formula  symmetry  case  method  remark  result  expt.
PbSn5Se6  C2/m  (010) surface, 19.0 Å film  HSEsol+SOC  doubtful: the gap is so narrow that the bands may be crossed or inverted  calculated E_g (direct) 0.074 eV  -
GeO (germanium monoxide)  Pca2₁  atomically thin sheet, thickness 1 layer  HSE06  -  calculated E_g (direct) 4.522 eV; hole effective mass (harmonic mean over directions) 1.899 m₀  -
Hf₄SSe₉Ti  Cm  -  HSE06+D3  -  calculated E_g (direct) 0.943 eV  -
(001)-oriented ordered Ge₀.₂₅Si₀.₇₅ surface  Pmmn  21.9 Å film with H-terminated surfaces  PBEsol  -  calculated E_g (direct) 0.655 eV  -
RbCdGeAs2  P-1  -  HISS  -  calculated E_g (direct) 1.663 eV  -
MgAc2O4  I4/mmm  (100) surface, 3.9 Å film  r2SCAN  -  calculated E_g (direct) 3.051 eV  -
MgNb₂S₄  Pnnm  -  PBEsol  -  calculated E_g (direct) 0.908 eV  -
(001)-oriented GeN₂Sr surface  P2₁/c  7.9 Å slab  HSE12s+SOC  -  calculated E_g (direct) 2.448 eV  -
BaCaSn  Pnma  -  HSE06  -  calculated E_g (direct) 0.676 eV  -
S₇SeSn₂Zr₂  Pm  -  HSE06+D3  -  calculated E_g (direct) 0.947 eV  -
(100)-oriented ordered Cd₀.₈Hg₀.₂Te surface  I-4m2  9.2 Å slab  r²SCAN+D3(BJ)-ATM  -  calculated E_g (direct) 1.512 eV  bulk Cd0.8Hg0.2Te (alloy, F-43m): band gap = 1.05 eV (300 K, optical transmission)
CaI₂ (calcium iodide)  R-3m  atomically thin sheet, 4 layers thick  rVV10  -  calculated E_g (direct) 3.970 eV  -
Ga2Ti2O7  P21/c  (010) surface, 9.8 Å film  PBEsol  -  calculated E_g (direct) 2.764 eV  -
La2O3  R-3c  (0001) surface, 5.1 Å film  r2SCAN  -  calculated E_g (direct) 2.844 eV  La2O3 (C-form, Ia-3): optical gap = 5.6 eV (film, onset of strong absorption, UV absorption edge)
(010)-oriented HfO₈SiTi₂ surface  Imm2  9.7 Å slab  HSE06  -  calculated E_g (direct) 2.804 eV  -
CdSSe₂Zn₂  I-4m2  -  BLYP  -  calculated E_g (direct) 1.032 eV  -
α-RuP4  P21/c  (010) surface, 11.6 Å film  GW (G₀W₀@r²SCAN)  -  calculated E_g (direct) 0.929 eV  bulk RuP4 (r, CdP4 type, P21/c): band gap = 0.38 eV (powder, 300 to 500 K, thermal gap, twice the resistivity activation energy, resistivity vs temperature)
Cd₂MgSe₃  Imm2  -  HSEsol  -  calculated E_g (direct) 1.998 eV  -
Ga2Al3P5  C2  (100) surface, 4.3 Å film  HSE06  -  calculated E_g (direct) 1.742 eV  -
ordered SnS₀.₅Se₁.₅  R-3m  atomically thin sheet, thickness 1 layer  MS-B86bl  -  calculated E_g (direct) 1.117 eV  -
Pt₂SSe₇Sn₂  Cm  atomically thin sheet, 2 layers thick  HSE03  -  calculated E_g (direct) 1.565 eV; hole effective mass (harmonic mean over directions) 0.451 m₀  -
BaHfS₃ (barium hafnium sulfide)  R-3c  -  HSEsol  -  calculated E_g (direct) 1.878 eV  -
ordered GaSe₀.₅S₀.₅  R3m  atomically thin sheet, 3 layers thick  rev-vdW-DF2  -  calculated E_g (direct) 1.281 eV  -
(10-10)-oriented AsFrSn surface  P6₃mc  7.3 Å slab  PBEsol  -  calculated E_g (direct) 0.367 eV  -